DFT results

MgZn3S2Te2 [Pm]; PET-OMAD-S (machine-learned potential); bulk modulus B 54 GPa
SnGe5N8 [F-43m], -0.8% biaxial strain in the (001) plane; hybrid DFT (HSE06); computed band gap 3.12 eV
BaSnF6 [Fm-3m], +1.6% biaxial strain in the (001) plane; DFT (r2SCAN); atomic volume 24.4 Å3/atom
GaAlP2 [Pmm2]; DFT (r2SCAN); formation enthalpy -0.63 eV/atom
RhNiAg4 [Pmmm], on the lattice of RhPdAg4; N12 (remark: doubtful); DOS spin polarization near EF -20.99 %
HfMo2O8 (hafnium molybdate) [P-3m1]; SevenNet-l3i5+D3(BJ) (machine-learned potential) (remark: doubtful: the cell is unstable against strain in DFT); C11 56.56 GPa; C12 118.2 GPa; C13 22.71 GPa; C33 18.76 GPa; C44 -28.36 GPa
Cd5HgS4Te2 [P1]; PET-MAD-S 1.6 (machine-learned potential); arithmetic mean of the Voigt and Reuss shear moduli 14.23 GPa; Hill Young's modulus EH 39.01 GPa; Poisson's ratio (Hill) 0.370; isotropic aggregate VP 3.519 km/s; transverse sound velocity vt of the polycrystalline aggregate 1.598 km/s; Debye temperature from elastic constants 175.7 K
Y2In2Se5S [Cm], -1.5% uniaxial strain along [001]; rVV10; computed min. direct gap 0.329 eV
RbCsMgBrCl3 [I4mm]; LDA (VWN) (remark: doubtful: it includes the strain energy of another functional's geometry); enthalpy of mixing ΔH_mix from the I4mm end members RbCsMgCl4 and RbCsMgBr4 -10.54 meV per atom
MgV2S6 [C2/m], +3% biaxial strain in the (001) plane, other dimensions held; DFT (r2SCAN) (remark: doubtful); average high-frequency dielectric constant 8.676; orientationally averaged refractive index in the long-wavelength limit 2.946
SnPtS2Se2 [C2/m]; DFT-LDA; atomic volume 21.7 Å3/atom
CoInSi [P2_1/m], +3% biaxial strain in the (010) plane; DFT (r2SCAN); D(E) averaged from about 0.2 eV below to about 0.2 eV above EF 0.514 states/eV per atom; strain energy 17.28 meV per atom; avg. in-plane stress (+ = tension) 5.599 GPa
hcp aluminum; MACE-MPA-0 (machine-learned potential); atomic volume 16.5 Å3/atom; vs measured: Al (Fm-3m): volume 16.41 Å³/atom (diffraction)
L21 ZrPd2Al, +1% biaxial strain in the (001) plane; SCAN; D(E) averaged from about 0.2 eV below to about 0.2 eV above EF 0.623 states/eV per atom; mean carrier speed at the Fermi energy 4.413 10⁵ m/s; strain energy 0.970 meV per atom; avg. in-plane stress (+ = tension) 1.233 GPa
NaO2Cl [C2/c], -0.5% uniaxial strain along [001]; r2SCAN+D3(BJ); minimum optical phonon frequency ω_min at the Γ point (imaginary modes negative) 81.53 cm⁻¹; average high-frequency dielectric constant 2.602; orientationally averaged refractive index in the long-wavelength limit 1.613
Cd2SbI [I-42d]; DFT-LDA; formation enthalpy -0.30 eV/atom